DFT results

We ran HSE06@PBE on CdTe3Zn2 [P63mc] and found that its theoretical direct band gap is 1.731 eV.
We ran HSE06@PBE on a sheet of SnS2 and found that its theoretical band-gap energy is 2.37 eV.
When LaY2ScO6 [P3m1] is calculated with GGA-PBE, the formation energy from the elements is -3.43 eV per atom.
When SbSe4V [P-6m2] (ferromagnetic (10-10) sheets with alternating magnetization) is calculated with LDA, the theoretical band-gap energy is 0.00 eV.
When SeTeZn2 [P3m1] is calculated with AM05, the incompressibility is 61 GPa.
When Cd2HgMgTe4 [Pm] (+1.12% shear deformation between [010] and [100]) is calculated with HSE06@PBE, the theoretical direct band gap is 1.386 eV.
We ran GGA-PBEsol on AgMo2Pt [Pmm2] (under uniaxial strain of -3.6% in the [010] direction) and found that its D(E) averaged from about 0.2 eV below to about 0.2 eV above EF is 0.545 states/eV per atom.
When an ultrathin sheet of GeHgTe2 (biaxial strain ε∥ = +2.4%) is calculated with LDA (remark: doubtful), the conduction band minimum below the vacuum level is 5.16 eV.
We ran r2SCAN0 on MgO2Sn [P21/m] (under uniaxial strain of -1% in the [010] direction) and found that its theoretical direct band gap is 3.966 eV.
When O8P2Zn3 [C2/c] is calculated with GGA-PBE, the reciprocal of the direction-averaged inverse hole effective mass is 3.435 m_0.
When AlN4Sc3 [Pm] is calculated with GGA-PBEsol, the me* is 0.51 m_0.
As measured, unstrained Ag3VO4 (C2/c) has a volume of 14.58 Å³/atom (100 K, diffraction). When alpha-silver orthovanadate (-1.5% equibiaxial strain in (001)) is calculated with GGA-PBE, the V/N is 14.8 Å³ per atom.